Simulation summary

As measured, unstrained SnS2 (hexagonal, P-3m1) has a band gap of 2.3 eV. 2H-tin disulfide (P3̄m1, #164) (under biaxial strain of +0.8% in the (0001) plane) was studied in PBE+D3(BJ), where its calculated band gap equals 1.14 eV.
In the lab, unstrained B2O3 (α, hexagonal, P3121) shows a band gap of 9.0 eV. Within PBE0@PBE, rhombohedral B₂O₃ (boron oxide) (R3̄c, #167) (under biaxial strain of +2% in the (0001) plane) is found to have a calculated band gap of 7.19 eV.
trigonal Cd₂MgSeTe₂ (P3m1, #156) ((0001) biaxial strain, ε∥ = +2%, ε⊥ = 0) was studied in DFT-PBE, where its calculated band gap equals 0.47 eV.
Within PBE+SOC, In3GaSe4 (I422) is found to have a calculated band gap of 0.00 eV.
Within DFT-PBEsol, a 2D slab of AsI₃ (arsenic triiodide) (under an in-plane biaxial strain of +0.5%) is found to have a calculated band gap of 2.23 eV.
Within B3LYP, Sc2YAlN4 (Cm) (on the lattice of Sc2AlInN4) is found to have a calculated band gap of 1.71 eV.
Within HSE06@PBE, monoclinic Al₃Ga₂NP₄ (Cm, #8) is found to have a calculated band gap of 1.85 eV.
W4SeS7 (Cm) was studied in DFT-PBE, where its calculated band gap equals 0.89 eV.
Nb2FeNiS2 (Pm) was studied in DFT (r2SCAN) (remark: doubtful), where its calculated band gap equals 0.00 eV.
Within HSE06@PBE, monoclinic ordered Cd₀.₅Zn₀.₅S (Pm, #6) (under biaxial strain of +0.75% in the (001) plane) is found to have a calculated band gap of 2.40 eV.
Within hybrid DFT (HSE06), In3GaSe3S (P3m1) (-2% biaxial strain in the (0001) plane) is found to have a calculated band gap of 1.59 eV.
Within PW91, tetragonal ordered Ge₀.₇₅Sn₀.₂₅ (P4̄m2, #115) is found to have a calculated band gap of 0.00 eV.
Within DFT-PBEsol, CuAu-ordered AlGaAs2 (P-4m2) is found to have a calculated band gap of 1.00 eV.
Experimentally, unstrained TaP (I41md) has a band gap of 0 eV (metallic, no gap). Within DFT-PBEsol, TaP (I41md) (-4.5% uniaxial strain along [100]) is found to have a calculated band gap of 0.00 eV.
Within DFT-PBE, orthorhombic ordered Sn₀.₇₅Ge₀.₂₅O₂ (Cmmm, #65) (-2% [001] uniaxial strain) is found to have a calculated band gap of 0.80 eV.
tetragonal Al₂MgS₂Se₂ (I4₁md, #109) ((001) biaxial strain, ε∥ = +3.6%, ε⊥ = 0) was studied in DFT (LDA), where its calculated band gap equals 1.57 eV.
Ge3Si (P-4m2) (-1% biaxial strain in the (100) plane) was studied in DFT (LDA), where its calculated band gap equals 0.33 eV.
When Hf0.5Ti0.5O2 (orthorhombic, Pbcn) is measured, the optical gap is 3.42 eV (film, annealed, indirect allowed transition, XPS Hf:Ti 0.38:0.62, optical absorption). monoclinic ordered Hf₀.₅Ti₀.₅O₂ (Pc, #7) (under biaxial strain of +1% in the (001) plane) was studied in GW (G0W0 from PBEsol) (remark: doubtful: the k-points may have missed a band edge, or a crossing of bands), where its calculated band gap equals 4.59 eV.
Within HSE06@PBE, BaLaBiCl8 (C2) (+2% uniaxial strain along [010], other dimensions held) is found to have a calculated band gap of 4.39 eV.
In the lab, WSe2 (P63/mmc) shows a band gap of 1.2 eV (n-type). 2H-tungsten diselenide was studied in GW (G0W0 from PBE), where its calculated band gap equals 1.28 eV.
MgZn2S3 (Pmn21) was studied in DFT (LDA), where its calculated band gap equals 2.54 eV.
trigonal C₄Ge₂HfSi₅ (P3m1, #156) was studied in DFT (r2SCAN), where its calculated band gap equals 0.00 eV.
Ca3SiSe (Imma) (-2% biaxial strain in the (001) plane) was studied in HSE06@PBE, where its calculated band gap equals 0.91 eV.
tetragonal ordered Ge₀.₂₅Si₀.₇₅ (P4̄m2, #115) was studied in HSE06@PBE, where its calculated band gap equals 0.92 eV.